DFT results

HfNb5CN5 (P3m1, #156), at 4 GPa / PBEsol / density of states within about 0.4 eV of the Fermi energy: 0.401 states/eV per atom
MnGa4 (Im-3m, #229), under biaxial strain of +3.6% in the (001) plane / r2SCAN / density of states within about 0.4 eV of the Fermi energy: 0.254 states/eV per atom / maximum atom-resolved spin moment: 2.020 μB [experimental value: MnGa4 (Im-3m): ordered moment = 0.8 μB (for Mn, at 1.5 K, by neutron powder diffraction, on a polycrystal)]
Nb4AlTe8 (F-43m, #216) / optB88-vdW (remark: doubtful) / density of states within about 0.4 eV of the Fermi energy: 0.595 states/eV per atom
Ti3Nb2VN6 (Amm2, #38) / r2SCAN / density of states within about 0.4 eV of the Fermi energy: 0.445 states/eV per atom